First-principles data

Crystal & Symmetry & Method & Result & experiment \\
\hline
L12 Ni₃Pt & - & EAM (force field) & shear modulus (Hill average) 70.12 GPa; Young's modulus (Hill average) 189.4 GPa; elastic constant C11 263.0 GPa; elastic constant C12 185.1 GPa; elastic constant C44 103.9 GPa & - \\
TaNb₂C₃ & Immm & MACE-MPA-0 (machine-learned potential) & shear modulus (Hill average) 193.4 GPa; Young's modulus (Hill average) 490.2 GPa; Poisson's ratio (Hill average) 0.268; longitudinal speed of sound in a polycrystal 7.877 km/s; transverse speed of sound in a polycrystal 4.438 km/s; elastic Debye temperature 654.0 K & - \\
NbMo3C2N2 & P3m1 & PET-MAD-S 1.6 (machine-learned potential) & shear modulus (Hill average) 166.1 GPa; Young's modulus (Hill average) 412.1 GPa; elastic constant C11 451.1 GPa; elastic constant C12 155.8 GPa; elastic constant C13 155.1 GPa; elastic constant C33 559.0 GPa & - \\
bcc Mo & - & SevenNet-l3i5 (machine-learned potential) & shear modulus (Hill average) 32.82 GPa; Young's modulus (Hill average) 94.64 GPa; elastic constant C11 376.2 GPa; elastic constant C12 219.3 GPa; elastic constant C44 16.63 GPa; Poisson's ratio (Hill average) 0.442 & shear modulus 126.9 GPa (polycrystal, 97.3% dense, ultrasonic interferometry with X-ray diffraction to 12 GPa), Young's modulus 324 GPa (bcc), C11 465 GPa (body-centered cubic, quoted earlier experiment), C12 176 GPa (bcc, single crystal, 298 K), C44 110 GPa (bcc, single crystal, 298 K), Poisson's ratio 0.307 \\